formula; space group; experimental value; theory; mean atomic volume [Å³ per atom]
SbOF; P41; SbOF (Pnma): volume = 16.62 Å³/atom (diffraction); r²SCAN; 17.7
Be4HfN4; P-3m1; -; r²SCANh; 8.5
Cu2GeSe3; Pnma; Cu2GeSe3 (Cc): volume = 21.48 Å³/atom (293 K, diffraction); HSE; 22.6
Mo5B6; Cmmm; -; r²SCAN; 9.8
LaNiO2(AsO4); P21/m; -; r²SCAN; 12.7
BaZn3Ga; I4mm; -; r²SCAN; 21.9
Li2NiSi; P42/mmc; -; r²SCAN; 11.4
PbSnGeTe3; Cm; -; r²SCAN+rVV10; 31.1
Na5RhTi2Se8; C2/m; -; r²SCAN+rVV10; 21.1
Sm6BeI12; R-3; -; r²SCAN; 41.1
Ti2V8O15; C2/c; -; r²SCAN; 10.1
Nd2CoGe2; C2/m; -; r²SCAN; 21.9
ScCoB4; Pbam; -; r²SCAN; 8.6
Mg2HfZr3N6; P-1; -; r²SCAN; 11.5
As2S3; Pnma; As2S3 (P21/c): volume = 23.38 Å³/atom (diffraction); HSE06+D3; 20.3
ZrSn2O6; Pmn21; -; r²SCAN; 12.3
MoF3; Pm-3m; volume = 14.81 Å³/atom (diffraction); r²SCAN+U; 17.4
Na2CdBr4; Cmmm; -; r²SCAN+rVV10; 28.2
Ca3AlO; Pm-3m; -; r²SCAN; 22.4
Y2TeO6; P321; Y2TeO6 (P212121): volume = 13.08 Å³/atom (293 K, diffraction); r²SCAN; 13.7
Tl3AsSe3; P213; Tl3AsSe3 (R3m): volume = 28.50 Å³/atom (diffraction); r²SCAN+rVV10; 29.1
InGa3Al3; I4mm; -; r²SCAN; 18.4
Cr5O12; P21/c; -; r²SCAN+U; 14.0
AgNO3; P212121; AgNO3 (Pbca): volume = 12.97 Å³/atom (diffraction); HSE06+D3; 13.4
SrLaMnNbO6; Pc; -; r²SCAN+U; 13.2
In3SeS3; R-3m; -; r²SCAN+rVV10; 24.0
Mo3Te2Se4; C2/c; -; r²SCAN+rVV10; 22.5
rocksalt PtC; -; -; r²SCAN; 11.0
MnOs3B8; P63/mmc; -; GGA-PBEsol; 8.6
Sc2MgB4N; R-3m; -; r²SCAN; 10.2
NaMgN; P4/nmm; -; r²SCAN; 13.5
BiGaO3; R3c; -; r²SCAN+U; 12.1